Simulation summary

* erbium manganite (ErMnO3) (space group Pnma, No. 62): r²SCAN+U and HSE06 wavenumber of the most intense infrared band 375 1/cm, absolute infrared intensity of the most intense band 639 km/mol, ΣI_IR 4060 km/mol, maximum polar LO phonon wavenumber 709 1/cm
* Zn3BeS4 (space group I-42m, No. 121): r2SCAN vibrational Helmholtz energy A_vib at 50 K 48 meV atom⁻¹, vibrational Helmholtz energy A_vib at 100 K 45 meV atom⁻¹, vibrational Helmholtz energy A_vib at 200 K 32 meV atom⁻¹, vibrational Helmholtz energy A_vib at 298 K 10 meV atom⁻¹, vibrational Helmholtz energy A_vib at 600 K -97 meV atom⁻¹, vibrational Helmholtz energy A_vib at 1000 K -297 meV atom⁻¹
* low-temperature monoclinic bismuth(III) phosphate: r2SCAN (remark: without LO-TO splitting) highest Γ-point phonon frequency 1068 1/cm [experiment: highest zone-centre phonon = 1076 cm⁻¹ (FTIR of powder)]
* strontium orthosilicate (Sr2SiO4) (space group Fddd, No. 70), p-type carriers: r²SCAN + SOC highest power factor normalised by the relaxation time at 300 K 17 ×10¹⁰ W/(m K² s), highest power factor normalised by the relaxation time at 600 K 22 ×10¹⁰ W/(m K² s), highest power factor normalised by the relaxation time at 900 K 23 ×10¹⁰ W/(m K² s)
* YMgCuP2 (space group P3m1, No. 156), electron transport: HSE06 + SOC absolute Seebeck coefficient S(T = 900 K) at doping level N = 1e+18 cm⁻³ -220 uV/K, absolute Seebeck coefficient S(T = 900 K) at doping level N = 1e+19 cm⁻³ -470 uV/K, absolute Seebeck coefficient S(T = 900 K) at doping level N = 1e+20 cm⁻³ -291 uV/K, absolute Seebeck coefficient S(T = 900 K) at doping level N = 1e+21 cm⁻³ -133 uV/K
* Ba2Se3S (space group P1, No. 1): r²SCAN and r²SCAN+rVV10 high-frequency relative permittivity 6.08, lattice contribution to the static dielectric constant 4.39, refractive index 2.47, birefringence 0.880, below-gap reflectance 0.179, electronic polarizability volume 28.9 Å³ per formula unit
* zinc thioaluminate (ZnAl2S4) (space group I-4, No. 82), T/K = 600: r2SCAN frequency at 50% cumulative lattice thermal conductivity 52 1/cm, frequency at 90% cumulative lattice thermal conductivity 90 1/cm
* BaAsS2 (space group P21/c, No. 14): r²SCAN+rVV10 nearest-neighbour bond length d(As–S) 2.24 Å, nearest-neighbour bond length d(Ba–S) 3.10 Å